When ZrO2 in P-421m is calculated with r2SCAN, the atomic volume is 11.1 Å³/atom. Measurements on ZrO2 (P21/c) find a volume of 11.88 Å³/atom (diffraction).
We ran PET-OMAD, quasi-harmonic to first order, on a structure that the potential relaxed and DFT didn't on NaSr2Sn3 in Cmcm and found that its mean linear thermal expansivity at 300 K calculated with a machine-learned force field (MLFF) is 22.5 ×10⁻⁶ K⁻¹, its Grüneisen γ (300 K, ML potential) is 1.55, its MLIP-predicted isochoric thermal pressure coefficient at 300 K is 1.92 MPa/K, its αa(300 K) from a machine-learned interatomic potential is 41.5 ×10⁻⁶ K⁻¹, its linear thermal expansion coefficient along the b axis at 300 K from a machine-learned potential is 15.1 ×10⁻⁶ K⁻¹ and its αc (300 K, MLIP) is 10.8 ×10⁻⁶ K⁻¹.
We ran r²SCAN+rVV10 on Pb2(CO3)(SeO3) in R3 and found that its atomic volume is 14.5 Å³/atom.
We ran HSE06 on LiZn2InS4 in I-42m and found that its calculated E_gap is 3.22 eV.
We ran r²SCAN with independent particles and HSE06's gap, at long wavelengths on RbCu2TaS4 in Ama2 and found that its Δn(ω→0) in the IPA is 0.111 and its static refractive index in the independent-particle approximation is 2.26.
When BiScO3 in R3c is calculated with r2SCAN, the atomic volume is 13.8 Å³/atom. As measured, BiScO3 (C2) has a volume of 13.73 Å³/atom (diffraction).
We ran r2SCAN on RuZn in P4/nmm and found that its calculated density is 10.23 g/cm³, its energy relative to the most stable decomposition products is 44 meV/atom, its cohesive energy (E_coh) is 3.96 eV/atom and its electronic density of states at the Fermi level N(EF) is 0.37 per eV per atom.
When Sr2Hg2U3O12 in P-3m1 is calculated with HSE06, the calculated E_gap is 2.72 eV.
When Sc2Ru2Rh4C in I4/mmm is calculated with r2SCAN, the solar absorptance of a flat surface is 39 %, the −Re(ε)/Im(ε) at a wavelength of 633 nm is 0.10, the reflectivity at 633 nm is 54 %, the daylight transmittance at a film thickness of 10 nm is 26 %, the reflectance difference between polarizations at 633 nm is 7 points and the mean imaginary relative permittivity ε″ due to interband transitions in the 800–2500 nm range is 40.0.
We ran linear response in PBEsol on Sr2LaNi in Cmcm and found that its electron-phonon mass enhancement parameter λ is 0.42.
When MgIrAl in Cmcm is calculated with a learned potential, on a structure that the potential relaxed and DFT didn't, the mean atomic volume of the structure optimised with a machine-learned potential and not with DFT is 16.85 Å³/atom, the ΔEf with both energy and relaxation from an ML potential instead of DFT is -0.530 eV/atom and the MLIP energy above competing phases (MLIP-relaxed structure, no DFT relaxation) is 141 meV/atom.
We ran r²SCAN+rVV10 on K2TlAsS3 in P213 and found that its shear modulus μ is 9.9 GPa and its elastic modulus is 25 GPa.
We ran r2SCAN on Ho5Mg3P5S2 in P3m1 (remark: 4f moments left out) and found that its magnetization M is 0.00 μ_B/atom.
When Hg(IO3)2 in P3 is calculated with r²SCAN+rVV10, the frequency of the highest optical mode at q = 0 neglecting LO–TO splitting is 770 cm^-1, the frequency of the most intense Raman mode in the 700–1400 cm⁻¹ range is 736 cm^-1, the Raman efficiency of the most intense line between 700 and 1400 cm⁻¹ is 1300.0 10⁻⁹ per cm and steradian, the total Raman scattering efficiency in the 700–1400 cm⁻¹ range (excluding LO modes) is 1575.0 10⁻⁹ per cm and steradian and the integrated intensity of the strongest Raman peak between 700 and 1400 cm⁻¹ relative to the whole spectrum is 28 %.
When Y2Be3Si6O18 in P6/mcc is calculated with r2SCAN, the calculated E_gap is 4.78 eV.
When RbUO3Cl in P21/m is calculated with r2SCAN (remark: without LO-TO splitting), the highest optical phonon frequency at Γ is 839 cm^-1.
When Li2HgS2 in P-4m2 is calculated with r²SCAN+rVV10, the magnetization M is 0.00 μ_B/atom.
When TbRhH2 in Fm-3m is calculated with r2SCAN, the calculated density is 9.47 g/cm³ and the electronic density of states at the Fermi level N(EF) is 0.528 per eV per atom.
We ran r²SCAN+rVV10 on Y2SeI2 in P-3m1 (wavelength: 440, thickness: 10) and found that its minimum plasma frequency over polarization directions is 0.24 eV, its reflectivity at 440 nm is 32 %, its −Re(ε)/Im(ε) at a wavelength of 440 nm is 0.48, its lightness in CIE L*a*b* colour space is 58, its color coordinate a* is 10 and its CIELAB b* is -7.
We ran r²SCAN+rVV10 on beta-Cu2HgI4 and found that its calculated E_gap is 0.87 eV. Measurements on Cu2HgI4 (I-42m) find a band gap of 1.96 eV (film, optical measurement).
When 2H-MoSe2 is calculated with r²SCAN+rVV10, the calculated density is 6.72 g/cm³, the energy relative to the most stable decomposition products is 6 meV/atom and the cohesive energy (E_coh) is 4.55 eV/atom. Experiment gives it a density of 6.9 g/cm³ (hexagonal, 298 K) and a cohesive energy of 4.55 eV per atom (heats of formation).
We ran r2SCAN on TiRh2 in Pnma and found that its calculated E_gap is 0.00 eV.
We ran r2SCAN on LaIO4 in Pc and found that its ε_inf is 4.27.
We ran the Bethe-Salpeter equation (on r²SCAN's bands) on KTa(BO3)2 in R-3 (gap: G0W0) and found that its S1 exciton binding energy (BSE) is 1.320 eV, its energy separation from S1 to the first bright excitonic state is 534 meV, its energy of the first non-dark singlet exciton relative to the lowest singlet is 534 meV, its total oscillator strength density of the lowest-lying bright exciton is 0.25 per nm³, its lowest bright exciton oscillator strength for optimally polarised light is 0.4 per nm³ and its energy of the lowest singlet exciton relative to the lowest triplet is 81.6 meV.